First-principles data

DFT (PBE) gives LiInO2 (space group I41/amd) a theoretical band gap of 2.05 eV. In experiments on it, the band gap is 4.0 eV (tetragonal, powder, UV-vis diffuse reflectance).
DFT (PBEsol) predicts that Ti₂AlN (space group P6₃/mmc, No. 194) (+1% biaxial strain in the (0001) plane, other dimensions held) has a theoretical band gap of 0.00 eV. As measured, unstrained Ti2AlN (MAX phase, P63/mmc) has a band gap of 0 eV (a metal, no gap).
hybrid DFT (HSE06) predicts that AlBNAs (space group R3m, No. 160) (at 2 GPa) has a theoretical band gap of 0.95 eV.
HSE06@PBE predicts that 2H-SnS2 (space group P-3m1) (-1.6% biaxial strain in the (0001) plane) has a theoretical band gap of 2.13 eV. In experiments on SnS2 (P-3m1), the band gap is 2.1 eV (n-type).
DFT (PBE) predicts that 2H delafossite AgInO₂ has a theoretical band gap of 0.37 eV. When AgInO2 (3-layer polytype, R-3m) is measured, the band gap is 2.05 eV (powder, diffuse reflectance).
GLLB-SC predicts that O3-NaCoO₂ (space group R3̄m, No. 166) has a theoretical band gap of 2.49 eV.
PBE+D3(BJ) predicts that wurtzite CdSe (space group P6₃mc, No. 186) (-1% biaxial strain in the (0001) plane) has a theoretical band gap of 0.59 eV. When unstrained CdSe (P63mc) is measured, the band gap is 1.74 eV (300 K).
WC predicts that ScAlN₂ (space group R3m, No. 160) (+1% uniaxial strain along [1-100]) has a theoretical band gap of 2.87 eV.
PBE+D3 gives zincblende AlP (at 3 GPa) a theoretical band gap of 1.59 eV. Measurements on AlP (F-43m) at ambient pressure find a band gap of 2.45 eV (300 K).
HSE06@PBE gives β-cristobalite SiO₂ (space group I4̄2d, No. 122) (+1.5% biaxial strain in the (001) plane) a theoretical band gap of 7.63 eV. Measurements on SiO2 (P3221) find an optical gap of 8.5 eV (the onset of absorption, not the exciton's peak, at 80 K, by optical absorption, on a single crystal).
HSE06@PBE gives CuPt-ordered InAlP₂ (space group R3m, No. 160) a theoretical band gap of 2.04 eV. When In0.5Al0.5P (zincblende random alloy, F-43m) is measured, the smallest direct gap is 2.6 eV (film, low-temperature optical absorption).
GFN1-xTB (tight binding) predicts that wurtzite GeC (space group P63mc) (+2% biaxial strain in the (0001) plane) has a theoretical band gap of 2.69 eV.
DFT (PBEsol) gives GaAl₂P₂As (space group P3m1, No. 156) a theoretical band gap of 1.09 eV.
DFT (PBE) gives YB₂ (space group P6/mmm, No. 191) (on the lattice of LuB2) a theoretical band gap of 0.00 eV. Experiment gives unstrained YB2 (P6/mmm) a band gap of 0 eV (metallic, no gap).
DFT (LDA) predicts that SrCd₂Ga₂ (space group I4/mmm, No. 139) has a theoretical band gap of 0.00 eV.
DFT (PBEsol) predicts that ZnO (space group F-43m) has a theoretical band gap of 0.62 eV. As measured, it has a band gap of 3.27 eV (zinc blende).
DFT (PBEsol) gives YInN₂ (space group R3̄m, No. 166) a theoretical band gap of 1.15 eV.
AM05 predicts that zincblende ZnS (+1% biaxial strain in the (001) plane) has a theoretical band gap of 2.12 eV. Measurements on unstrained ZnS (zinc blende, F-43m) find a band gap of 3.68 eV (direct, bulk).
PBE+SOC predicts that CsCl-type ScAg has a theoretical band gap of 0.00 eV.
DFT (PBEsol) gives rock-salt BaS (space group Fm-3m) (-1.5% biaxial strain in the (111) plane) a theoretical band gap of 1.93 eV. As measured, unstrained BaS (NaCl type, Fm-3m) has a band gap of 3.81 eV (single crystal, 2 K, indirect, X conduction band to Gamma valence band).
revPBE gives NaCl-type SrO a theoretical band gap of 3.39 eV. In the lab, it shows a band gap of 5.8 eV.
hybrid DFT (HSE06) predicts that ScIn₃N₄ (space group P3m1, No. 156) has a theoretical band gap of 1.60 eV.
HSE06@PBE predicts that antiperovskite K₃BrO has a theoretical band gap of 2.42 eV.
WC predicts that CaAgTeF (space group P4/nmm, No. 129) has a theoretical band gap of 1.33 eV.